Simulation summary

crystal  symmetry  theory  result  observed
ScWOs2B2  P-62m  r2SCAN  formation energy -0.58 eV/atom  -
K3SbO4  I-42m  PBE  volume 22.8 Å³/atom  -
Ag₂Fe₂Cr₃O₁₃  C2, monoclinic  r2SCAN+rVV10  magnetic moment 0.00 μB/atom  -
NpNi₂Si₂  I4/mmm, tetragonal  PBE  largest atomic moment 3.34 μB; magnetisation 0.00 T; size of the spin polarisation at Fermi level 0.0 %; lead of parallel spins over the best other order -70 meV per magnetic atom  -
Rb₂NaRhCl₆  Fm3̄m, cubic  PBE  volume 27.2 Å³/atom  -
CaFeO₃  Imma, orthorhombic  r2SCAN+U  magnetic moment 0.80 μB/atom  -
Li3Al2(PO4)3  P1  r2SCAN  electronic permittivity by r2SCAN 2.30  -
K₂Mo₃O₁₀  C2/c, monoclinic  r2SCAN  volume 16.3 Å³/atom  volume 16.02 Å³/atom (diffraction)